HSE06 hybrid DFT predicts that chalcopyrite-type zinc tin antimonide (+1.5% [100] uniaxial strain) has a computed bandgap energy of 0.4 eV. When unstrained ZnSnSb2 (I-42d) is measured, the band gap is 0.4 eV.
r2SCAN-L predicts that Hf6RuTeSe (space group P-6) has a density of states N(E) averaged over approximately EF ± 0.2 eV of 0.564 states/eV per atom.
DFT (PBEsol) gives rhombohedral SbInF6 (space group R-3) (-2.25% biaxial (0001) strain at constant perpendicular cell length) (remark: doubtful) a me* of 0.63 mₑ.
HSE06 hybrid DFT predicts that rhombohedral IrCo2PdGa4 (space group R-3m) (remark: doubtful) has an E_form of -0.5 eV/atom.
PET-OMAD-S+D3(BJ) (machine-learned potential) predicts that tetragonal AgH4WNO4 (space group I-4) has a lowest optical phonon frequency at Γ (imaginary shown as negative) of -163.8 1/cm.
HSE06 hybrid DFT predicts that A15 Nb3Ir ((111)-plane biaxial strain: -2.4%) has a computed bandgap energy of 0.0 eV. Measurements on unstrained Nb3Ir (Pm-3n) find a band gap of 0 eV (a metal, no gap).
HSE06 hybrid DFT gives Cs2Li4MoO6 (space group P-3m1) an E_form of -1.8 eV/atom.
r2SCAN meta-GGA predicts that WTa (space group Cmme) has a ρ of 17.92 g/cm^3, an avg. NN distance rNN of 2.740 Å, a unit-cell edge length a of 3.227 Å, a b-axis lattice constant of 4.624 Å, a lattice parameter c of 9.064 Å and an average of the 8 shortest interatomic distances from the Ta site of 2.822 Å.
DFT-LDA predicts that CdSbO2F (space group P21/m) (-1% uniaxial strain along [010]) has a computed minimum direct band gap of 1.976 eV.
r2SCAN meta-GGA gives orthorhombic dimolybdenum carbide ((100)-plane biaxial strain: +1.5%) a volume per atom of 13 Å³ per atom.
PET-OMAD-S (machine-learned potential) gives rhombohedral BaIrRh2In4 (space group R-3m) ((11-20)-plane biaxial strain: +3%) a volume per atom of 23 Å³ per atom.
DFT-LDA gives AlW7 (space group P4/mmm) a density of states N(E) averaged over approximately EF ± 0.2 eV of 0.587 states/eV per atom.
vdW-DF2 predicts that V2Se3 (space group C2/m) (+1.6% uniaxial strain along [010]) (remark: doubtful: the average over energy may be far from the value at the Fermi level itself, and can even change the other way) has a density of states N(E) averaged over approximately EF ± 0.2 eV of 0.441 states/eV per atom.
r2SCAN meta-GGA predicts that orthorhombic Ba3Al2Ge2 (space group Immm) has a Debye characteristic temperature from elastic data of 233.7 K.
rMS-RPBEl predicts that monoclinic PdPt3Si4 (space group Cm) has a density of states N(E) averaged over approximately EF ± 0.4 eV of 0.247 states/eV per atom.
MACE-MPA-0 (machine-learned potential) predicts that cubic NaPb4Ta3O12 (space group Im-3m) (remark: without LO-TO splitting) has an ω_max(Γ) of 794 1/cm.
DFT (PBEsol) predicts that orthorhombic V2NbB4 (space group Immm) has a density of states N(E) averaged over approximately EF ± 0.2 eV of 0.393 states/eV per atom.
DFT (PBEsol) predicts that monoclinic Rb2Sn3Te5 (space group C2/m) has an incompressibility of 17 GPa.
HSE12s predicts that cubic CoPtPdCu (space group F-43m) has a computed bandgap energy of 0.0 eV.
mBEEF predicts that tetragonal CrFe2AuN (space group P4/mmm) has a total magnetic moment per atom of 1.8 μB per atom.
r2SCAN meta-GGA gives hexagonal VNi7 (space group P-6m2) a volume per atom of 11 Å³ per atom.
rVV10 predicts that TaMo3Se6Te2 (space group Cm) (-1% uniaxial strain along [100]) has a density of states N(E) averaged over approximately EF ± 0.4 eV of 0.407 states/eV per atom, an E_strained − E_unstrained of 0.333 meV atom⁻¹ and a σ (uniaxial, tension positive) of -0.512 GPa.
SG4 gives orthorhombic SnPtS4 (space group Imma) (at the lattice parameters of SnPtSe4) a computed bandgap energy of 0.9 eV.
DFT-LDA gives Fe2B (space group I4/mcm) (at 4.5 GPa) a total magnetic moment per atom of 1.0 μB per atom. When Fe2B (I4/mcm) at ambient pressure is measured, the saturation moment per atom is 1.27 μB (0 K, absolute saturation).